Calculated properties

formula, symmetry, case, functional, remark, result, expt.
La12CoNi9Ir2Al12, Pm, (10-1) surface, r2SCAN meta-GGA, "on the La3CoNi2 side of (10−1), C next to Co and La, H to Co", barrier to splitting gaseous CH4 in r2SCAN 0.28 eV; barrier to splitting adsorbed CH4 in r2SCAN 0.43 eV; transition-state energy for splitting CH4 in r2SCAN 0.28 eV, -
Ag2S3, Fdd2, (120) surface, r²SCAN+rVV10, may be polar, surface energy 0.4 J/m², -
Zr₂O₃Te, P4/nmm, "ion: O, by: vacancy, directions: 1", "r²SCAN+rVV10 (on a learned potential's structures, which DFT didn't relax again where its forces were small, with any size correction from that potential's own relaxations)", here with no correction for the supercell's size, migration barrier for O by vacancies along the easiest path 0.33 eV, -
AcLaN₂, Pmn2₁, (010) facet, r²SCAN+rVV10, -, semilocal ionisation energy 2.29 eV; semilocal electron affinity 1.40 eV, -
BiGd₃O₆, R3̄m, -, r2SCAN meta-GGA, -, magnetic moment 0.0 μB per atom, -
ordered Cd₀.₂₅Zn₀.₇₅Se, I4̄2m, Se vacancy defect (v_Se), the study of a defect in HSE06 (with r²SCAN+rVV10's lattice and size correction), -, "defect's donor level by HSE06, below the conduction-band bottom 1.00 eV; distance of the anion vacancy's deepest level from a band edge, by HSE06 1.00 eV", -
Co6O7, C2/m, -, r²SCAN+U+rVV10, -, volume 10 Å³ per atom, -
CdPbBr₄, P2/c, (101) facet, r²SCAN+rVV10, -, surface energy 0.3 J/m², -
AgNdCl₄, P3, -, r²SCAN+rVV10, -, formation energy -2.0 eV per atom, -
Al₇Li₆O₁₄, R3̄, -, r2SCAN meta-GGA, the magnetic order is undecided, largest atomic moment 0.10 μB; magnetisation 0.05 T; size of the spin polarisation at Fermi level 76 %; lead of parallel spins over the best other order 2.9 meV per magnetic atom, -
Zn₂CdMg₂Se₅, Imm2, -, HSEsol, -, calculated least direct gap 2.36 eV; calculated band gap with spin-orbit coupling 2.28 eV; density 4.60 g/cm³; energy above competing phases 22 meV/atom, -
InScTlRbO₄, P2/m, -, HSE06 hybrid DFT, -, calculated band gap 1.9 eV, -
VNi₄Mg₁₃O₁₈, C2/m, -, r²SCAN+U, -, density 4.41 g/cm³; energy above competing phases 33 meV/atom, -
ScCoSi, Pnma, -, r2SCAN meta-GGA, -, magnetic moment 0.0 μB per atom, -
La₃AsSe₃, R3c, (011̄2) facet, r2SCAN meta-GGA, -, surface energy 0.8 J/m², -
Ti₁₅AuCa₁₆O₄₈, P1, -, r²SCANh, -, volume 11 Å³ per atom, -
MgSrB₂O₅, P2₁, -, r2SCAN meta-GGA, -, magnetic moment 0.0 μB per atom, -
Ta₂Ni₂Mg₂O₉, P3c1, -, r²SCAN+U, -, shear modulus 81 GPa; Young's modulus 212 GPa, -
Ca₃Ba₃Li₈Si₄N₁₂, C2, -, r²SCAN+rVV10, -, magnetic moment 0.0 μB per atom, -
CdCm₂Se₄, Fd3̄m, -, r²SCAN+rVV10, -, bulk modulus 56 GPa, -
Sn₆NiDy₂, Cmmm, "(010) facet, no spin", r2SCAN meta-GGA, -, surface energy 0.9 J/m², -
SrIrO3, Cmmm, -, r2SCAN meta-GGA, -, magnetic moment 0.0 μB per atom, -
GaVSi7O18, P1, -, r²SCAN+rVV10, -, formation energy -2.9 eV per atom, -
BiYO₃, R3c, -, HSE06 hybrid DFT, -, calculated least direct gap 4.52 eV, "BiYO3 (defective fluorite-type cubic, Fm-3m): smallest direct gap 3.6 eV (film, spectroscopic ellipsometry and optical transmission)"